HSE06 gives Gd2SiO5 in Pnma a theoretical band gap of 5.8 eV. Experimentally, Gd2SiO5 (P21/c) has a band gap of 5.95 eV. the study of a defect (r²SCAN, against HSE06's band edges) predicts that tin at the indium position in ordered In1.5Ga0.5O3 in R-3 has a defect's formation energy in mid-gap, under the growth that favours it of -1.45 eV. RPBE predicts that a Fe4Ni3(221) slab in P-1 has an adsorption energy of H by RPBE of -0.54 eV, an adsorption energy of CH3 by RPBE of 0.61 eV and an adsorption energy of H less that of CH3 by RPBE of -1.15 eV. r²SCAN+rVV10 predicts that a CuHg2AlSe4(101) slab in I-4 (remark: may be polar) has a surface energy of 0.5 J/m2. r²SCAN gives SrCu3O4 in Cmmm a shear modulus of 46 GPa and a Young's modulus of 120 GPa. r²SCAN gives AcNi2Ge in R-3m an adsorption energy of H2O by r2SCAN of -0.62 eV. DD-RSH-CAM with spin-orbit coupling predicts that AgZnGaSe3 in Cm has a theoretical band gap of 1.6 eV. r²SCAN gives Li5Cu2Si2 in P-3m1 a shear modulus of 46 GPa and a Young's modulus of 104 GPa. r²SCAN+rVV10 gives Li11Sr3 in Immm an elongation of the equilibrium shape of 1, a flatness of the equilibrium shape of 1.014, a share of the equilibrium shape on its main form of face of 24 %, a mean surface energy of the equilibrium shape of 0.48 J/m², a formation energy of a 5 nm particle of 0.129 eV per atom and a sphericity of the equilibrium shape of 0.97. the study of a defect (r²SCAN+rVV10, along one configuration coordinate) predicts that Ge on Se's site in β-InSe in P63/mmc has a width of the defect's emission band at half its height, at 300 K of 0.27 eV and a defect's Huang-Rhys factor of 19.0. HSE06 predicts that Mg2Ga2Te5 in P-3m1 has a theoretical least direct gap of 0.77 eV. r²SCAN+rVV10 gives ordered Mg0.2Cd0.8Te in R3m a theoretical band gap of 1.4 eV. an optimally tuned hybrid (PBE-based, with a spin-orbit correction) gives Y3AlO6 in Cmc21 a theoretical excess of the least direct gap over the band gap, by the optimally tuned hybrid of 0.14 eV. the RPA on formation and cohesion (on r²SCAN's orbitals) predicts that Zr2TiN2 in C2/m (remark: from hcp Zr and hcp Ti) has a formation energy by the RPA of -1.53 eV per atom. r²SCAN predicts that PrOs2P2 in P3_221 has a bulk modulus of 182 GPa. RPBE predicts that a Cu17Ag23(01-2) slab in P1 has a surface energy of 0.8 J/m2.